DFT results

With r²SCAN, we obtain for HfTi3Se8 (C2/m) (+1.5% biaxial strain in the (001) plane, other dimensions held) an energy relative to the unstrained structure of 3.442 meV per atom and an avg. in-plane stress (+ = tension) of 1.801 GPa. Calculations on TiMoReS<sub>6</sub> (P3m1, no. 156) with PBEsol+SOC yield an electronic DOS in a window of about ±0.2 eV centered on the Fermi energy of 0.472 states/eV per atom, a largest local magnetic moment (spin contribution) of 0.186 Bohr magnetons and a magnitude of the largest atomic orbital magnetic moment of 0.088 Bohr magnetons. With GGA-PBEsol, we obtain for Y<sub>2</sub>Pt (Pnma, no. 62) (-2% biaxial strain in the (100) plane) an electronic DOS in a window of about ±0.4 eV centered on the Fermi energy of 0.931 states/eV per atom, an energy relative to the unstrained structure of 7.653 meV per atom and an avg. in-plane stress (+ = tension) of -2.405 GPa. With r²SCAN, we obtain for Zn<sub>4</sub>S<sub>2</sub>SeTe (I-42m, no. 121) an E<sub>f</sub> of -0.8 eV/atom. With Stillinger-Weber (force field), we obtain for Hg<sub>3</sub>Zn<sub>2</sub>S<sub>5</sub> (R3m, no. 160) a wavenumber of the lowest-lying optical phonon at the Brillouin zone centre (negative if imaginary) of 34.22 cm^-1. With r2SCAN+D3(BJ), we obtain for Cu2Te (Cmcm) an electronic DOS in a window of about ±0.2 eV centered on the Fermi energy of 0.403 states/eV per atom, a G<sub>VRH</sub> of 12.96 GPa, a Young's modulus E in the Hill approximation of 34.15 GPa, a ΔE (vs. C2/m phase) of 81.50 meV per atom and a Poisson's ratio ν<sub>H</sub> in the Hill approximation of 0.318. Calculations on TiTa<sub>2</sub>VS<sub>8</sub> (P2/m, no. 10) with vdW-DF2 yield an electronic DOS in a window of about ±0.4 eV centered on the Fermi energy of 0.524 states/eV per atom, a spin polarization P close to the Fermi level of 23.53 % and a largest local magnetic moment (spin contribution) of 1.317 Bohr magnetons. With r2SCAN-L, we obtain for antiperovskite Ca<sub>3</sub>SnO (Pm-3m, no. 221) (+1.5% uniaxial strain along [111], other dimensions held) an energy relative to the unstrained structure of 1.734 meV per atom and a stress along the uniaxial loading direction (positive for tension) of 1.967 GPa. Calculations on In<sub>3</sub>GaPSb<sub>3</sub> (Pm, no. 6) with r²SCAN yield a volume of 31 Å³/atom. Calculations on Ti<sub>3</sub>NbC<sub>2</sub>N<sub>2</sub> (R-3m, no. 166) with PET-OMAD-S (machine-learned potential) yield a bulk elastic modulus of 257 GPa. When MgPSe3 (R-3) is measured, the volume is 23.91 Å³/atom (diffraction). With rev-vdW-DF2, we obtain for MgPSe<sub>3</sub> (R-3, no. 148) a volume of 24 Å³/atom. With PET-OMat-S (machine-learned potential), we obtain for Ta5CoSi2 (P-4m2) an E<sub>f</sub> of -0.2 eV/atom. With GGA-PBEsol, we obtain for Au<sub>2</sub>Al (C2/c, no. 15) a volume of 17 Å³/atom. Calculations on Hf2IrRhPd2Ga2 (P-4m2) (on the lattice of Hf2IrRhCo2Ga2) with TPSS yield a computed bandgap energy of 0.0 eV. With HISS+SOC, we obtain for Au<sub>6</sub>InSb (Pmm2, no. 25) (+3% uniaxial strain along [100]) a computed bandgap energy of 0.0 eV. With GGA-PBEsol, we obtain for Sn5Ge6C (P3m1) a computed bandgap energy of 0.0 eV. Calculations on Hf<sub>2</sub>SnS<sub>4</sub>Se<sub>2</sub> (P3m1, no. 156) with rev-vdW-DF2 yield an electron band mass of 0.46 mₑ. With r²SCAN, we obtain for YBiO4 (I41/amd) (remark: doubtful) a hole effective mass (harmonic mean over directions) of 1.309 mₑ. With PET-OMat-S (machine-learned potential), we obtain for BiCuHf<sub>2</sub>N<sub>4</sub> (Cmcm, no. 63) a G<sub>VRH</sub> of 40.54 GPa, a Young's modulus E in the Hill approximation of 104.0 GPa, a Poisson's ratio ν<sub>H</sub> in the Hill approximation of 0.283, a longitudinal wave velocity of the polycrystalline aggregate of 3.555 km/s, a speed of sound (shear waves, polycrystal) of 1.955 km/s and a θ<sub>D</sub> from elastic constants of 273.0 K. Calculations on Ba2UP2O10 (C2/m) with HISS yield a computed bandgap energy of 5.6 eV. With LAK, we obtain for C<sub>4</sub>HClN<sub>2</sub>S<sub>2</sub> (P2<sub>1</sub>/c, no. 14) (at 1 GPa) a computed bandgap energy of 1.7 eV. Calculations on AgCd<sub>2</sub>InS<sub>4</sub> (Cm, no. 8) with HSE12 yield an optical absorption threshold at 10 per micron of 3.897 eV, a reflectivity R(λ = 589 nm) of 18.09 %, an index of refraction n for 589 nm light of 2.461, an absorption index k at 589 nm of 0.201, an index of refraction n for 193 nm light of 2.595 and an absorption index k at 193 nm of 1.216. With r²SCAN, we obtain for Ti<sub>4</sub>N<sub>3</sub> (Cmmm, no. 65) a volume of 11 Å³/atom. With HSE, we obtain for K<sub>2</sub>ZrPoO<sub>6</sub> (Fm-3m, no. 225) an E<sub>f</sub> of -1.9 eV/atom.